Simulation summary

[r²SCAN] Sb2SeTe2 (space group Pm), two-dimensional crystal, thickness of 2 layers: calculated band-gap energy = 0.53 eV; vs expt.: bulk Sb2SeTe2 (alloy, R-3m): band gap = 0.42 eV (98 K, FTIR)
[HSE06@PBE] zincite (ZnO), (11-20)-oriented surface, 9.9 Å thick film: calculated band-gap energy = 2.85 eV; vs expt.: bulk ZnO (adamantine, P63mc): band gap = 3.3 eV (300 K)
[PBE+D3(BJ)] NbW3S8 (space group Pmm2), neutral vacancy on the tungsten sublattice (site 2 of 3), 24-site supercell: average outward relaxation of the first-neighbor shell around the defect = 0.045 Å, maximum change in position of a host atom = 0.113 Å
[PBE] NiCu2Al3 (space group P2/m), neutral Ni vacancy, 24-atom cell: average outward relaxation of the first-neighbor shell around the defect = -0.038 Å, maximum change in position of a host atom = 0.061 Å
[PBE] GdScSi2 (space group Amm2), (110)-oriented surface, 8.4 Å thick film: density of electronic states g(E) within roughly 0.2 eV on either side of the Fermi level = 0.646 states/eV per atom, spin polarization near the Fermi level = 0.44 %, maximum site-projected spin moment = 6.978 μ_B
[PBEsol] Al2O3 (space group R-3): formation energy from the elements = -3.03 eV per atom; vs expt.: Al2O3 (corundum, R-3c): formation enthalpy = -1675.7 kJ/mol, or -3.4735 eV/atom (single crystal, 298.15 K, combustion calorimetry)
[PBEsol] In (space group Cmce): lattice parameter a = 5.144 Å, lattice constant b = 8.616 Å, length of lattice vector c = 5.024 Å, ρ_calc = 6.849 g/cc, mean nearest-neighbor separation = 2.823 Å, shortest nearest-neighbor distance = 2.823 Å; vs expt.: In (face-centred tetragonal, I4/mmm): density = 7.31 g/cm³ (293 K)
[PBE+rVV10L] YSc2InN4 (space group R3m), neutral vacancy on the yttrium sublattice, 32-site supercell (remark: doubtful): total magnetization of the cell = 0.468 μ_B, maximum site-projected spin moment = 0.144 μ_B
[PBE] IrNiSi2 (space group Pmn21), neutral interstitial hydrogen, 32-site supercell: maximum change in position of a host atom = 0.161 Å
[HSE06] periclase (MgO): calculated band-gap energy = 6.20 eV; vs expt.: band gap = 8.0 eV (NaCl type)
[PBE] Cs2NaScF6 (space group Fm-3m), (110)-oriented surface, 9.1 Å thick film (remark: doubtful: it includes the strain energy of another functional's geometry): E_surf = 0.40 J/m^2
[PBEsol] SnGe6C (space group P3m1), neutral vacancy on the germanium sublattice (site 6 of 6), 32-site supercell: density of electronic states g(E) within roughly 0.4 eV on either side of the Fermi level = 0.154 states/eV per atom
[MACE-MPA-0 (machine-learned potential)] Ga2B4GeP5 (space group P3m1), dopants far apart: pair association energy (negative favors association) = 0.223 eV
[PBEsol] cubic CsPbCl3: lattice parameter a = 5.607 Å, ρ_calc = 4.205 g/cc, mean nearest-neighbor separation = 3.036 Å, mean interatomic distance between chlorine and its 2 nearest neighbouring atoms = 2.804 Å; vs expt.: a = 5.605 Å (diffraction), density = 4.168 g/cm³ (cubic perovskite, 323 K, X-ray density)
[r²SCAN] In3GaP4 (space group Cm): lattice parameter a = 15.18 Å, lattice constant b = 4.083 Å, length of lattice vector c = 7.080 Å, ρ_calc = 4.596 g/cc, mean nearest-neighbor separation = 2.461 Å, ∠(a, c) of the conventional cell = 117.6 deg
[PBE+D3(BJ)] Na4AgCl5 (space group Immm), (100) surface, 6.0 Å film: electron affinity = 3.51 eV
[PBEsol] InAl3Ga2N6 (space group Cm): formation energy from the elements = -0.90 eV per atom
[PBE+rVV10L] NaLaO2 (space group I41/amd), (110)-oriented surface, 8.5 Å thick film: calculated band-gap energy = 1.61 eV
[r²SCAN] ZnAl3C3 (space group R3m), neutral interstitial nitrogen, 28-atom supercell, elemental reference states: E_f = -0.68 eV
[r²SCAN] kalsilite (KAlSiO4) (space group P63), neutral aluminum interstitial, 42-atom supercell, elemental reference states (remark: doubtful: it includes the strain energy of another functional's geometry): E_f = 3.34 eV
[PET-OMat-S+D3(BJ) (machine-learned potential)] InAl3AsSb3 (space group R3m): formation energy from the elements = -0.09 eV per atom
[LDA] NiFe (space group P-6m2), (11-20)-oriented surface, 8.6 Å thick film (remark: doubtful): spin polarization near the Fermi level = -55.56 %
[LDA] fluorite CaF2: calculated band-gap energy = 7.04 eV; vs expt.: band gap = 12.0 eV
[PBE] NbMo5 (space group Cmmm), (010)-oriented surface, 6.7 Å thick film (remark: doubtful: it includes the strain energy of another functional's geometry): E_surf = 2.77 J/m^2
[PBE+D3(BJ)] SnPbGe2 (space group P3m1): density of electronic states g(E) within roughly 0.2 eV on either side of the Fermi level = 0.111 states/eV per atom
[r²SCAN] TiVC2 (space group P4/mmm), (110)-oriented surface, 8.4 Å thick film: E_surf = 1.41 J/m^2
[PBE] Sr4Bi2O (space group I4/mmm), (100)-oriented surface, 5.1 Å thick film: calculated lowest direct band-gap energy E_dir = 0.558 eV
[RPBE] thortveitite-type Sc2Si2O7: calculated width of the largest electronic gap close to E_F = 4.216 eV, calculated occupied-unoccupied gap = 4.216 eV
[LDA] Ti2TaW3 (space group P3m1), (11-20) surface, 6.7 Å film (remark: doubtful: it includes the strain energy of another functional's geometry): E_surf = 3.11 J/m^2
[PBE] Si2GeSn (space group P3m1), (11-20)-oriented surface, H-terminated 4.1 Å slab: surface energy γ relative to the bulk crystal and gas-phase H2 = 0.204 J/m^2
[PBEsol] LiCoSc2 (space group Fm-3m), neutral scandium on the lithium site, 32-atom supercell, elemental reference states: E_f = 0.83 eV
[LDA] GeSb2Se4 (space group R3m), two-dimensional crystal, 1L (remark: doubtful): E_vac − E_VBM = 5.00 eV